DFT results

[PBEsol] Fe5Si [C2/m], spins ferromagnetic: magnetic moment = 1.61 μB/atom
[PBEsol] Na2GaH5 [P4/mmm] (remark: doubtful: the cell is unstable against strain in DFT): elastic constant C11 = 48.34 GPa, elastic constant C12 = 1.16 GPa, elastic constant C13 = 11.85 GPa, elastic constant C33 = 85.79 GPa, elastic constant C44 = 1.08 GPa
[MACE-MPA-0 (machine-learned potential)] Cu4Ag3Sn3 [P3m1]: volume = 19.4 Å³/atom
[r²SCAN] KCd2F5 [Immm]: volume = 14.7 Å³/atom
[r²SCAN] NbWCN [P3m1]: formation energy = -0.42 eV/atom
[HSE06] Y3Ru2Zn4 [C2/m], +3% biaxial strain in the (001) plane, other dimensions held: calculated band gap = 0.00 eV
[GAM] 1:2 ordered perovskite barium cobalt niobate, +6.75% shear strain between [0001] and [11-20]: density of states within about 0.4 eV of the Fermi level = 0.223 states/eV per atom, spin polarisation near the Fermi level = -99.93 %, largest spin moment on one atom = 2.614 μB [experimental value: unstrained Ba3CoNb2O9 (P-3m1): ordered moment = 1.02 μB (for Co, 0.244 K, neutron powder diffraction)]
[HSE06] NbTa2W8 [C2/m]: volume = 16.3 Å³/atom
[HSE06] K2CaBr4 [I4/mmm]: lattice constant a = 5.658 Å, lattice constant c = 16.81 Å, density = 2.702 g/cm³, mean distance to the nearest neighbour = 2.941 Å
[PET-MAD-S 1.6 (machine-learned potential)] C14H18Br2At2N2 [P-1], -0.75% uniaxial strain along [100]: volume = 13.8 Å³/atom
[PBEsol] InScN2 [P-3m1], P-3m1 order with 50% unlike pairs: volume = 13.9 Å³/atom
[PBEsol] V5S4 [I4/m], +1% uniaxial strain along [001]: volume = 13.7 Å³/atom [experimental value: unstrained V5S4 (I4/m): volume = 14.47 Å³/atom (diffraction)]
[DD-r2SCANH] carbon dioxide (CO2) [Pbcn], at 1.5 GPa: calculated band gap = 11.79 eV
[r²SCAN] NaCrF6 [Fm-3m], on the lattice of NaMoF6: calculated band gap = 0.00 eV
[PET-MAD-S 1.6+D3(BJ) (machine-learned potential)] C18H10Cl2N2O4 [P2_1/c], at 2 GPa: volume = 9.2 Å³/atom [experimental value: C18H10Cl2N2O4 (P21/c) at ambient pressure: volume = 10.73 Å³/atom (305 K, diffraction)]
[r2SCAN+rVV10] ScMnGe [Pnma] (remark: not the ground state): density of states within about 0.4 eV of the Fermi level = 0.626 states/eV per atom, spin polarisation near the Fermi level = -33.80 %, largest spin moment on one atom = 3.832 μB
[TASK] ThRhAs [F-43m]: calculated band gap = 1.08 eV
[HSE12s] NdRh2Cd [Pmma] (remark: 4f levels left out): calculated band gap = 0.00 eV
[PBEsol] CoNi3Si8 [Cmmm], +1.5% biaxial strain in the (010) plane: volume = 13.0 Å³/atom
[PET-OMat-S (machine-learned potential)] In2B2PSb3 [P-4m2]: lowest optical phonon at the zone centre (negative if imaginary) = 41.18 cm⁻¹
[SOGGA] Fe2Rh5Si [Pbam]: volume = 12.9 Å³/atom
[HSE06] Mg3S2Te [P-3m1], -3% uniaxial strain along [11-20], other dimensions held: calculated smallest direct gap = 1.621 eV, energy relative to the unstrained cell = 7.881 meV/atom, uniaxial stress, positive in tension = -4.306 GPa
[PET-OMat-S (machine-learned potential)] SrMg4Ag5 [P4/mmm]: shear modulus (Hill average) = 21.78 GPa, Young's modulus (Hill average) = 57.18 GPa, elastic constant C11 = 61.93 GPa, elastic constant C12 = 43.42 GPa, elastic constant C13 = 41.86 GPa, elastic constant C33 = 82.57 GPa
[r²SCAN] Ti8MnWCo2 [C2/m], +4.5% shear strain between [100] and [010]: mean distance to the nearest neighbour = 2.570 Å, shortest distance from Mn to its first shell of neighbours = 2.541 Å, longest distance from Mn to its first shell of neighbours = 2.586 Å